Computed values

Calculations on Pd₃K₂O₄ (#70) with HSE yield a theoretical band gap of 2.71 eV.

With HSE, we obtain for CuNi(TeO3)2 (P21/c) a theoretical band gap of 2.99 eV.

Calculations on Cs2MnPdF6 (Fm-3m) with r2SCAN+U yield a theoretical band gap of 1.45 eV.

With r²SCAN, we obtain for Be₃Co₄ (#148) a theoretical band gap of 0.00 eV.

Calculations on SnIrS (P21/c) with HSE yield a theoretical band gap of 1.05 eV.

With r2SCAN+rVV10, we obtain for CsBaZn2Sb4 (P4mm) a theoretical band gap of 0.00 eV.

Calculations on Pd₂SeS₂Cl (#12) with HSE yield a theoretical band gap of 1.09 eV.

With r2SCAN+rVV10, we obtain for NiTa₄Se (#129) (NSP calculation) a theoretical band gap of 0.00 eV.

With r2SCAN+rVV10, we obtain for Hf₂LuKO₆ (#12) a theoretical band gap of 4.81 eV.

Calculations on ErLiS₂ (#166) with HSE (remark: 4f levels left out) yield a theoretical band gap of 2.78 eV.

Calculations on nickel(II) metaborate (#15) with HSE yield a theoretical band gap of 5.40 eV.

With r²SCAN, we obtain for CaFeOSe (Pnma) a theoretical band gap of 1.35 eV. In experiments on CaFeOSe (Pnma), the optical gap is 1.83 eV (taking the gap as indirect, at room temperature, by optical absorption, on a single crystal).